| Formula | Symmetry | System | Method | Mean atomic volume [Å³ per atom] | measured |
|---|---|---|---|---|---|
| 15R-silicon carbide | - | - | PET-OMat-S (machine-learned potential) | 11.0 | SiC (P3m1): volume 10.33 Å³/atom (diffraction) |
| rhombohedral InGaSeTe | R3m, no. 160 | (0001) biaxial strain, ε = -1.5% | DFT (LDA) | 27.6 | - |
| Mo3N2 | R3m | - | PET-OMat-S (machine-learned potential) | 11.3 | - |
| trigonal Hg₂Zn₄Se₃Te₃ | P3m1, no. 156 | - | r2SCAN+D3(BJ) | 27.3 | - |